{"formula": "hexagonal Laves phase ScRu2", "case": "neutral V_Ru (site 1 of 2), 36 atoms per supercell", "xc": "PBE", "average outward displacement of the defect's nearest neighbors [Å]": -0.068, "maximum host-atom displacement [Å]": 0.125}
{"formula": "Mo1 N2 Ta1(11-20) surface", "sg": "P63/mmc", "case": "7.3 Å thick", "xc": "rev-vdW-DF2", "vacuum work function [eV]": 4.3}
{"formula": "Ge2 Hf2 Ni1 Pt1", "sg": "R3m", "xc": "PBE", "hole effective mass (harmonic mean over directions) [m_e]": 0.556}
{"formula": "Br1 Cl2 Li3", "sg": "I4/mmm", "xc": "PBEsol", "length of lattice vector a [Å]": 3.685, "unit-cell parameter c [Å]": 15.56, "mass density [g/cm^3]": 2.697, "mean nearest-neighbour distance [Å]": 2.518, "avg. distance from Br to its 6 NNs [Å]": 2.633}
{"formula": "Mo1 N4 Ta1 W2(11-20) surface", "sg": "P3m1", "case": "4.3 Å thick", "xc": "PBE", "density of states within about 0.2 eV of the Fermi energy [states/eV per atom]": 0.596}
{"formula": "rock-salt LiCl", "sg": "Fm-3m", "xc": "r2SCAN", "electron effective mass [m_e]": 0.47}
{"formula": "Cr1 Ge1 Mo1 Si1(001) surface", "sg": "P21", "case": "4.8 Å thick", "xc": "PBEsol", "remark": "doubtful: it includes the strain energy of another functional's geometry", "surface energy σ [J m⁻²]": 1.9}
{"formula": "S1 Se1 Ti2(100) surface", "sg": "Imm2", "case": "10.0 Å thick", "xc": "PBE", "density of states within about 0.2 eV of the Fermi energy [states/eV per atom]": 0.771}
{"formula": "Ge1 Pt4 Si3", "sg": "P21/m", "xc": "PET-OMAD-S (machine-learned potential)", "isotropic shear modulus μ (Hill approximation) [GPa]": 62.48, "Hill-averaged Young's modulus [GPa]": 167.9, "isotropic Poisson ratio (VRH)": 0.343}
{"formula": "Se3 Te1 Zn4", "sg": "P-43m", "xc": "PBEsol", "hole effective mass (harmonic mean over directions) [m_e]": 0.198, "isotropic shear modulus μ (Hill approximation) [GPa]": 27.31, "Hill-averaged Young's modulus [GPa]": 71.23, "highest Γ-point phonon frequency of the simulation cell [1/cm]": 204.1, "mixing enthalpy with respect to F-43m ZnTe and F-43m ZnSe [meV per atom]": 18.04}
{"formula": "Mo2 O8 Zr1", "sg": "P-3m1", "xc": "PBE+D3(BJ)", "atomic volume [Å^3/atom]": 16, "experiment": "Mo2 O8 Zr1 (C2/c): volume 13.00 Å³/atom (diffraction)"}
{"formula": "CuCo2S4", "sg": "I41/amd", "xc": "PBE", "density of states within about 0.4 eV of the Fermi energy [states/eV per atom]": 0.455}